CaMg2I6 [C2/m] | PBE+D3(BJ) | volume 35.4 Å³ per atom
beta-CuI [P6_3mc] | SevenNet-0 (machine-learned potential) | volume 27.8 Å³ per atom; vs experiment: volume = 28.51 Å³/atom (diffraction)
ordered Sn0.75Si0.25 [P-4m2] | GFN1-xTB (tight binding) | volume 30.6 Å³ per atom
ordered Na0.25Li0.75H [Pm-3m] | PBEsol | volume 9.6 Å³ per atom
Cs2PdHgI6 [I4/mmm] | PET-OMat-S (machine-learned potential) | volume 44.8 Å³ per atom
ZrTaB2 [R-3m] | PBE | volume 13.3 Å³ per atom
ordered Sc0.25Al0.75N [P-43m] | WC | volume 11.5 Å³ per atom
B3 AlP | PBE | volume 20.9 Å³ per atom